Within DFT (PBE), Ni9ErGe4 [I4/mcm, tetragonal] is found to have a cell volume per atom of 13.1 Å^3/atom. Within DFT (PBE), NiCo2Si6 [I4/mmm, tetragonal] (-1% uniaxial strain parallel to [100]) is found to have a cell volume per atom of 12.9 Å^3/atom. Within PBE+D3(BJ), SiSSe [P3m1, trigonal] is found to have a cell volume per atom of 19.3 Å^3/atom. Within PET-OMat-S (machine-learned potential), ZrHfPbBaO6 [Pmmm, orthorhombic] (biaxially strained by +1.5% in the (001) plane) is found to have a cell volume per atom of 15.0 Å^3/atom. Within DFT (PBE), YSiGeNbS8 [I-4m2] (-1% biaxial strain in the (001) plane) is found to have a cell volume per atom of 22.0 Å^3/atom. Within MACE-MPA-0 (machine-learned potential), Ag2TaNbO6 [R3] (+2% biaxial strain in the (0001) plane) is found to have a cell volume per atom of 13.0 Å^3/atom. Within SCAN, AlScLa2O6 [R-3, rhombohedral] (biaxially strained by -1.6% in the (0001) plane) is found to have a cell volume per atom of 11.8 Å^3/atom. Within PET-OMat-S (machine-learned potential), Al4CuPt [Cmmm, orthorhombic] is found to have a cell volume per atom of 17.1 Å^3/atom. Au [Fm-3m] (at 12 GPa) was studied in PBE+D3(BJ), where its cell volume per atom equals 16.4 Å^3/atom. Experiment gives Au (Fm-3m) at ambient pressure a volume of 16.96 Å³/atom (diffraction). TiSn3S2Se6 [P-3m1, trigonal] was studied in PET-OMAD-S+D3(BJ) (machine-learned potential), where its cell volume per atom equals 22.0 Å^3/atom. Ga3InTe4 [P3m1, trigonal] was studied in SevenNet-0+D3(BJ) (machine-learned potential), where its cell volume per atom equals 31.2 Å^3/atom. Within DFT (PBE), HfTi3O8 [Imm2] is found to have a cell volume per atom of 11.2 Å^3/atom. Within DFT (PBEsol), SnSi4C5 [P3m1, trigonal] (+2% uniaxial strain parallel to [1-100]) is found to have a cell volume per atom of 11.6 Å^3/atom. IrTaS4 [Pmn21, orthorhombic] (biaxially strained by +0.8% in the (001) plane) was studied in PET-MAD-S 1.6+D3(BJ) (machine-learned potential), where its cell volume per atom equals 19.7 Å^3/atom. IrCoGeSi [P21] (-1.5% biaxial strain in the (001) plane) was studied in DFT (PBE), where its cell volume per atom equals 13.0 Å^3/atom. Within DFT (PBEsol), InAgKCsCl6 [P42/mmc, tetragonal] is found to have a cell volume per atom of 27.7 Å^3/atom.